Benchmark for orthorhombic URe2

Volume
- calculated, DFT (r2SCAN): 17.88 Å³/atom
- calculated, DFT (LDA): 17.26 Å³/atom
- calculated, DFT-PBE: 18.13 Å³/atom
- calculated, DFT-PBEsol: 17.55 Å³/atom
- calculated, MACE-MPA-0 (machine-learned potential): 18.14 Å³/atom
- calculated, PET-OMat-S (machine-learned potential): 18.16 Å³/atom
- lab: 18.12 Å³/atom (diffraction)